Simulation summary

| formula | symmetry | case | theory | remark | result | lab value |
|---|---|---|---|---|---|---|
| AlCu₂GaO₄ | #164 | at 4 GPa | HSE06 | - | calculated band gap 2.99 eV | CuAl0.5Ga0.5O2 (alloy, R-3m) at ambient pressure: band gap 2.84 eV (optical absorption) |
| AlCaHfIr₂ | #119 | - | PBEsol | - | lowest optical phonon at the zone centre (negative if imaginary) 104.0 cm⁻¹; resistivity from phonons at 300 K (in the basal plane) 27.73 μΩ cm; resistivity from phonons at 300 K (along c) 20.36 μΩ cm; electron-phonon coupling constant λ 0.290; electrons' mean free path at 300 K 7.687 nm | - |
| Mg2AgGaTe4 | I-42m | +1.5% uniaxial strain along [001] | TM | - | volume 31.6 Å³ per atom | - |
| InAlSe2 | P-1 | - | r²SCAN0 | - | volume 28.2 Å³ per atom | - |
| Rb₄Sb₂Zn | #166 | - | r2SCAN | - | calculated smallest direct gap 1.247 eV | - |
| HfSSe₃Sn | #156 | at 4 GPa | rev-vdW-DF2 | doubtful: the gap is so narrow that the bands may be crossed or inverted | calculated band gap 0.04 eV | - |
| NbNiTa | #69 | - | HSE06 | - | calculated band gap 0.00 eV | - |
| VNiGa2 | P4/mmm | - | PBEsol | - | density of states within about 0.2 eV of the Fermi level 0.535 states/eV per atom; mean Fermi velocity 3.445 10⁵ m/s; shear modulus (Hill average) 63.62 GPa; Young's modulus (Hill average) 169.8 GPa; elastic constant C11 267.2 GPa; elastic constant C12 88.00 GPa | - |